Simulation summary

According to HSE, tetragonal TaRuAu in I4mm has a calculated widest gap near the Fermi level of 0.453 eV and a calculated gap between filled and empty levels of 0.453 eV. According to WC, double perovskite MgLa2GeO6 has a calculated widest gap near the Fermi level of 4.434 eV and a calculated gap between filled and empty levels of 4.434 eV. According to HSE, orthorhombic WMoSSe3 in Pmm2 has a calculated widest gap near the Fermi level of 1.533 eV and a calculated gap between filled and empty levels of 1.533 eV. At the HSE12 level, Cu-site Fe in stannite Cu2ZnSiTe4 in I-42m (1 of 8 replaced) shows a calculated widest gap near the Fermi level of 1.200 eV, a calculated gap between filled and empty levels of 1.200 eV, a net spin moment of the cell of 3 μB and a largest spin moment on one atom of 2.867 μB. When undoped Cu2ZnSiTe4 (tetragonal, I-42m) is measured, the band gap is 1.47 eV. According to HSE, In3Ga4Sb7 in P1 has a calculated widest gap near the Fermi level of 0.512 eV and a calculated gap between filled and empty levels of 0.512 eV. At the r²SCAN level, La2CuSbS5 in Ima2 shows a calculated widest gap near the Fermi level of 1.782 eV and a calculated gap between filled and empty levels of 1.782 eV. Experiment gives it a band gap of 2.06 eV. According to HSE, Zn-site Cu (site 1 of 3) in triclinic CdZnTe2 in P1 (1 of 6 replaced) has a calculated widest gap near the Fermi level of 1.603 eV and a calculated gap between filled and empty levels of 0.000 eV. At the DFT-LDA level, C40 CrSi2 in P6222 shows a calculated widest gap near the Fermi level of 0.301 eV and a calculated gap between filled and empty levels of 0.301 eV. Experimentally, it has a band gap of 0.3 eV (approximate value). At the HSE level, As substituting for O in double perovskite Sr2AlTaO6 in Fm-3m (1 in 24) shows a calculated widest gap near the Fermi level of 2.361 eV, a calculated gap between filled and empty levels of 0.741 eV, a net spin moment of the cell of 1 μB and a largest spin moment on one atom of 0.359 μB. According to OFR2, AgAsO3 in R-3 has a calculated widest gap near the Fermi level of 0.543 eV and a calculated gap between filled and empty levels of 0.543 eV. At the HSE level, a neutral Ru interstitial in K2RuF2Cl4 in C2/m (36-atom cell) shows a calculated widest gap near the Fermi level of 0.941 eV, a calculated gap between filled and empty levels of 0.027 eV, a net spin moment of the cell of 10 μB and a largest spin moment on one atom of 1.915 μB. At the HSE level, rhombohedral LaTlSeTe in R3m shows a calculated widest gap near the Fermi level of 1.894 eV and a calculated gap between filled and empty levels of 1.894 eV. According to mBEEF, monoclinic Ca3Ga2P4 in C2/c has a calculated widest gap near the Fermi level of 1.519 eV and a calculated gap between filled and empty levels of 1.519 eV. At the HSE level, Sb-site Te (site 2 of 2) in monoclinic GaAl3P2Sb2 in Cm (1 of 12 replaced) shows a calculated widest gap near the Fermi level of 1.167 eV and a calculated gap between filled and empty levels of 0.000 eV. At the DFT-LDA level, O-site F in hexagonal LaYO3 (lanthanum yttrium oxide) in P6/mmm (1 of 18 replaced) shows a calculated widest gap near the Fermi level of 1.538 eV and a calculated gap between filled and empty levels of 0.000 eV. According to HISS, monoclinic Cs3RbCd2Pb2 in Pm has a calculated widest gap near the Fermi level of 0.613 eV and a calculated gap between filled and empty levels of 0.613 eV. According to HSE, a neutral vacancy on the Te sublattice in trigonal Pb2CdSeTe2 in P-3m1 (calculated in a cell of 24 atoms) has a calculated widest gap near the Fermi level of 0.461 eV and a calculated gap between filled and empty levels of 0.326 eV. According to HSE, vanadium-site Nb (9-fold site) in orthorhombic SrV3O7 in Pmmn (1 of 12 replaced) has a calculated widest gap near the Fermi level of 1.951 eV, a calculated gap between filled and empty levels of 1.951 eV, a net spin moment of the cell of 12 μB and a largest spin moment on one atom of 0.799 μB. At the rVV10 level, tetragonal ZrOTe in P4/nmm shows a calculated widest gap near the Fermi level of 0.589 eV and a calculated gap between filled and empty levels of 0.589 eV. According to r2SCAN+rVV10, a neutral Se-on-Te antisite defect (site 4 of 6) in monoclinic WMo3Se2Te6 in Cm (calculated in a cell of 24 atoms) has a calculated widest gap near the Fermi level of 0.606 eV and a calculated gap between filled and empty levels of 0.606 eV. According to WC, alpha-cesium antimony chloride in P-3m1 has a calculated widest gap near the Fermi level of 2.194 eV and a calculated gap between filled and empty levels of 2.194 eV. Measurements on it find an optical gap of 2.86 eV (295 K, UV-vis absorption). At the RS-DDH level, CdI2-type silicon disulfide in P-3m1 shows a calculated widest gap near the Fermi level of 2.394 eV and a calculated gap between filled and empty levels of 2.394 eV. At the DFT-LDA level, Ta-site Ru in beta-lithium orthotantalate (1 of 4 replaced) (remark: doubtful) shows a calculated widest gap near the Fermi level of 1.906 eV. Experimentally, undoped Li3TaO4 (C2/c) has a smallest direct gap of 4.85 eV (diffuse reflectance). At the HSE level, In-site Si (site 3 of 4) in orthorhombic In4AlP4As in Imm2 (1 of 20 replaced) shows a calculated widest gap near the Fermi level of 1.485 eV and a calculated gap between filled and empty levels of 0.000 eV.